First-principles data

- zinc-blende CdS [F-43m]: r²SCAN+D3(BJ) volume 24.9 Å³ per atom; vs measured: volume = 24.81 Å³/atom (diffraction)
- tetragonal Nb-Pd-Al compound NbPd2Al [P4/mmm], under 6 GPa pressure: HISS theoretical band gap 0.00 eV
- tetragonal AsMnOSc [P4/nmm], ε_biax = +1% in the (001) plane, all other strains zero: CHGNet 0.3.0 (machine-learned potential) energy relative to the unstrained cell 1.722 meV/atom, mean in-plane stress, positive in tension 1.598 GPa
- ilmenite-type zinc metatitanate [R-3]: GW (G0W0 from r²SCAN) theoretical band gap 4.98 eV; vs measured: band gap = 3.06 eV
- ReVB2 [Amm2]: HSE06 bulk modulus 354 GPa
- cubic CdSc3N (cadmium scandium nitride) [Pm-3m]: WC theoretical band gap 0.00 eV
- monoclinic AuCl2CuS4 [C2]: r²SCAN+rVV10 theoretical band gap 1.05 eV
- BaHgBiH [P4/nmm]: PBEsol bulk modulus 38 GPa
- NS [P21/c], at 3 GPa: rVV10 volume 14.9 Å³ per atom
- rhombohedral Ti-Cu-Al compound TiCuAl2 [R3m]: HSE06 volume 15.0 Å³ per atom
- orthorhombic Ba4Cl5Sb [Immm]: evGW@r²SCAN theoretical smallest direct gap 3.113 eV
- monoclinic GeSi [P21], uniaxial strain ∥ [100]: -1%: PET-MAD-S 1.6 (machine-learned potential) volume 19.3 Å³ per atom